Benchmark for rutile TiO2 (P42/mnm)

Debye temperature. Calculations give 708.4 K with CHGNet 0.3.0 (machine-learned potential), 778.2 K with PET-OMat-S (machine-learned potential), 772.8 K with GGA-PBE, 844.3 K with rigid-ion Morse (force field), 829.1 K with PBE0, 780.5 K with GGA-PBEsol, 777 K with LDA, 827.7 K with HSE06, 743.6 K with SevenNet-l3i5 (machine-learned potential), 727.6 K with vdW-DF-cx, 763 K with RPBE, 777.1 K with LDA+U, 806 K with r²SCAN and 738.7 K with MACE-MPA-0+D3(BJ) (machine-learned potential). Measurements give 760 K (rutile), 784.4 K (rutile, 298 K, from elastic constants, Hill average of single-crystal elastic constants, ultrasonic pulse), 780.1 K (rutile, 298 K, from elastic constants, Hill average of single-crystal elastic constants, ultrasonic pulse) and 780 K (rutile, low-temperature limit).

Shear modulus. Calculations give 111.6 GPa with GGA-PBEsol, 109.1 GPa with GGA-PBE, 106 GPa with rVV10, 120 GPa with r²SCAN, 93.03 GPa with SevenNet-0 (machine-learned potential), 100.3 GPa with SevenNet-l3i5 (machine-learned potential), 127 GPa with PBE0, 118 GPa with PET-MAD-S 1.6 (machine-learned potential), 126.6 GPa with HSE06, 112 GPa with AM05, 109 GPa with BEEF-vdW, 112 GPa with LDA, 106.5 GPa with BLYP and 112 GPa with LAK. Experiment gives 113.1 GPa (rutile).

Transverse speed of sound. Calculations give 5.003 km/s with MACE-MPA-0 (machine-learned potential), 4.928 km/s with SevenNet-l3i5 (machine-learned potential), 5.431 km/s with HSE06, 5.268 km/s with PET-MAD-S 1.6 (machine-learned potential), 5.307 km/s with r²SCAN, 5.133 km/s with GGA-PBE, 5.039 km/s with LDA, 5.118 km/s with GGA-PBEsol, 4.694 km/s with CHGNet 0.3.0 (machine-learned potential), 5.06 km/s with SCAN, 5.439 km/s with PBE0, 4.773 km/s with vdW-DF-cx, 5.583 km/s with rigid-ion Morse (force field) and 5.091 km/s with LDA+U. In the lab it is 5.138 km/s (rutile, single crystal, 298 K, Hill average from single-crystal constants, ultrasonic pulse), 5.14 km/s (rutile, polycrystal, Hill average from single-crystal data) and 5.15 km/s (rutile, polycrystal).

Direct gap. Calculations give 3.45 eV with DD-r²SCANH, on the r²SCAN structure, 1.80 eV with LDA, 2.22 eV with r²SCAN, 2.23 eV with r²SCAN+D3, 3.18 eV with GW (G0W0@PBE), 1.81 eV with vdW-DF, 1.85 eV with GGA-PBE, 3.63 eV with GW (G0W0@HSE06), 2.33 eV with LAK, on the r²SCAN structure, 3.38 eV with HSE06, 3.07 eV with r²SCANh, on the r²SCAN structure, 2.73 eV with mBJ, 4.08 eV with PBE0 and 1.87 eV with PBE+D3. Measurements give 3.2 eV (smallest direct gap, rutile).

Bulk modulus. Calculations give 221 GPa with optB86b-vdW, 240 GPa with r²SCAN+U+rVV10, 227.3 GPa with GGA-PBEsol, 240 GPa with r²SCAN+D3, 183 GPa with RPBE, Reuss's bound, as under hydrostatic pressure, 196.4 GPa with CHGNet 0.3.0 (machine-learned potential), 219 GPa with optB88-vdW, 246 GPa with LDA, 242 GPa with PBE0, 207.9 GPa with GGA-PBE, 222 GPa with vdW-DF3-opt2, 256 GPa with HSEsol, 235 GPa with r²SCAN and 217.8 GPa with PET-OMAD-S (machine-learned potential). Measurements give 215.5 GPa (rutile, adiabatic, ultrasonic) and 216 GPa (rutile, isothermal).

Pressure slope of the gap. Calculations give 4.3 meV/GPa with r²SCAN. In the lab it is 11.9 meV/GPa (rutile, 298 K, indirect edge, wavelength-modulated absorption) and 11.7 meV/GPa (rutile, 298 K, direct forbidden edge).

C13. Calculations give 159 GPa with vdW-DF-cx, 173.7 GPa with LDA, 156 GPa with vdW-DF3-opt2, 157 GPa with revTPSS, 173 GPa with PBE0, 144.8 GPa with MACE-MPA-0+D3(BJ) (machine-learned potential), 172 GPa with HSE06, 165 GPa with r²SCAN, 162 GPa with GGA-PBEsol, 151.1 GPa with PET-MAD-S 1.6 (machine-learned potential), 147.2 GPa with GGA-PBE, 171.5 GPa with LDA+U, 167 GPa with r²SCAN+D4 and 161.7 GPa with PET-OMAD-S+D3(BJ) (machine-learned potential). Measurements give 149.6 GPa (rutile, single crystal, 298 K, adiabatic) and 149.57 GPa (rutile, single crystal, 298 K).

C33. Calculations give 481 GPa with optB88-vdW, 522.3 GPa with LDA, 569 GPa with r²SCAN0, 518 GPa with B3LYP, 485 GPa with revTPSS, 497.4 GPa with GGA-PBEsol, 472.8 GPa with PET-OMAD-S (machine-learned potential), 472.1 GPa with GGA-PBE, 466.8 GPa with PET-OMat-S (machine-learned potential), 507 GPa with MS2, 541 GPa with HSE06, 320.7 GPa with GFN1-xTB (tight binding), 543 GPa with PBE0 and 516.9 GPa with r²SCAN. Measurements give 469.9 GPa (rutile, single crystal) and 484 GPa (rutile, single crystal, 293 K).

C66. Calculations give 259 GPa with HSE06+D3, 243 GPa with HSE06, 226 GPa with PBE+D3, 226 GPa with vdW-DF3-opt2, 246 GPa with r²SCANh, 244 GPa with PBE0, 229 GPa with revPBE+D3, 245 GPa with LDA, 225 GPa with optB86b-vdW, 229 GPa with GGA-PBEsol, 212 GPa with GGA-PBE, 258 GPa with r²SCAN0, 237 GPa with r²SCAN and 222 GPa with optB88-vdW. In the lab it is 194 GPa (rutile, single crystal, 293 K), 194.77 GPa (rutile, single crystal, 298 K), 192 GPa and 189.4 GPa (rutile, single crystal).

Lattice constant c. Calculations give 2.954 Å with PBE+D3, 2.921 Å with LDA, 2.942 Å with GGA-PBEsol, 2.937 Å with AM05, 2.956 Å with rev-vdW-DF2, 3.01 Å with vdW-DF2, 2.968 Å with GGA-PBE, 2.954 Å with r²SCAN, 2.94 Å with r²SCAN0, 2.982 Å with rVV10, 2.944 Å with HSE06, 2.976 Å with LAK, 2.944 Å with PBE0 and 2.95 Å with r²SCAN+D4. Experiment gives 2.95 Å (rutile), 2.953 Å (rutile), 2.94 Å (rutile type) and 2.958 Å (diffraction).